Task: estimate the SevenNet-l3i5+D3(BJ) (machine-learned potential) result for ZnSc₂GeO₆ (space group No. 164).
Answer: shear modulus (Hill average) 24.59 GPa, Young's modulus (Hill average) 67.61 GPa, elastic constant C11 182.4 GPa, elastic constant C12 136.9 GPa, elastic constant C13 65.45 GPa and elastic constant C33 72.28 GPa

Task: estimate the hybrid DFT (HSE06) result for ZrNiGa (space group No. 194).
Answer: density of states within about 0.2 eV of the Fermi level 0.682 states/eV per atom, shear modulus (Hill average) 53.32 GPa, Young's modulus (Hill average) 142.2 GPa, elastic constant C11 231.7 GPa, elastic constant C12 137.4 GPa and elastic constant C13 107.8 GPa

Task: estimate the DFT (r2SCAN) result for Rh₅Ni (space group No. 65).
Answer: bulk modulus 270 GPa

Task: estimate the MACE-MPA-0 (machine-learned potential) result for Ag₂CuPS₄ (space group No. 121) (remark: without LO-TO splitting).
Answer: highest zone-center phonon frequency 434 cm⁻¹

Measurements on Ba2ScTaO6 (Fm-3m) find a band gap of 4.66 eV (powder, diffuse reflectance).
Q: What does PBE0 give for Ba2ScTaO6 (space group P4/mmm)?
A: The theoretical smallest direct gap is 3.268 eV.

Task: estimate the DFT-PBEsol result for CsNbO₃ (space group No. 99) (remark: without LO-TO splitting).
Answer: highest zone-center phonon frequency 857 cm⁻¹

Q: What does HSE03+SOC give for ordered Mo₀.₃₇₅W₀.₆₂₅ (space group No. 229) (cell parameters taken from Nb₃W₅)?
A: The density of states within about 0.2 eV of the Fermi level is 0.388 states/eV per atom.

Q: What does hybrid DFT (HSE06) give for Ga₆AlN₃Sb₄ (space group No. 160)?
A: The theoretical band gap is 0.0 eV.

Task: estimate the HSE06+BSE result for SrHfPb₂O₆ (space group No. 216) (cell parameters taken from CaHfPb₂O₆).
Answer: median energy of the optical transitions 6.720 eV

Q: What does DFT (r2SCAN) give for ZrAgGe (space group No. 139)?
A: The density is 8.142 g/cm³, the mean distance to the nearest neighbour is 2.744 Å, the lattice constant a is 3.906 Å, the lattice constant c is 14.53 Å and the mean distance from the Ag site to its 12 nearest neighbours is 2.917 Å.

Task: estimate the DFT (r2SCAN) result for Ni₂AgSb (space group No. 123).
Answer: density 9.866 g/cm³, mean distance to the nearest neighbour 2.674 Å, lattice constant a 4.200 Å, lattice constant c 3.310 Å and mean distance from the Ni site to its 8 nearest neighbours 2.674 Å

Q: What does vdW-DF-C09 give for Cu₂GeS₃ (space group No. 8) (ordered, space group Cm) (remark: doubtful: it includes the strain energy of another functional's geometry)?
A: The energy relative to the Cc order is 72.76 meV/atom.

Q: What does DFT (r2SCAN) give for SnPb3SSe3 (space group I4mm)?
A: The formation energy is -0.6 eV per atom.

Q: What does HSE06+BSE give for CS₂ (space group No. 64) (+4.5% biaxial (010) strain at constant perpendicular cell length)?
A: The binding energy of the lowest direct exciton is 3.263 eV and the energy of the lowest bright exciton is 3.455 eV.

Task: estimate the HSE03 result for TaFeIrNi (space group Pmmm).
Answer: theoretical band gap 0.0 eV

Task: estimate the optPBE-vdW result for YAgCuSn (space group No. 216) (remark: without LO-TO splitting).
Answer: highest zone-center phonon frequency 155 cm⁻¹

Task: estimate the r²SCAN+rVV10 result for Ti2Au2AlIn (space group P-4m2).
Answer: volume 20 Å³ per atom

Q: What does PET-OMat-S (machine-learned potential) give for MoCo₃SiGe₃ (space group No. 1) (5 GPa)?
A: The volume is 13 Å³ per atom.

Q: What does TASK give for FrCsNaSb (space group P-3m1)?
A: The theoretical smallest direct gap is 2.050 eV.

Q: What does DFT (LDA) give for AgGaSe2O8 (space group C2/m) (+2.4% uniaxial strain along [001]) (remark: doubtful)?
A: The hole mass (harmonic mean over directions) is 3.247 m_e.

Task: estimate the PBEsol+DMFT result for L21 FeCo₂Ga (+1.6% biaxial (001) strain at constant perpendicular cell length).
Answer: largest lasting moment of a d shell in the paramagnet 2.612 μB and largest instantaneous moment of a d shell 2.810 μB

Q: What does MACE-MPA-0 (machine-learned potential) give for LaRuGe₂ (space group No. 11)?
A: The formation energy is -0.7 eV per atom.

Task: estimate the PET-OMAD-S (machine-learned potential) result for Ag₁₂CuIn₃ (space group No. 123) ([110] axis strained uniaxially by -1.2%).
Answer: volume 17 Å³ per atom

Q: What does DFT (r2SCAN) give for Ag₂HgSiSTe₃ (space group No. 8)?
A: The lattice constant a is 9.060 Å, the lattice constant b is 8.688 Å, the lattice constant c is 7.403 Å, the density is 6.075 g/cm³, the mean distance to the nearest neighbour is 2.461 Å and the β of the conventional cell is 126.3 °.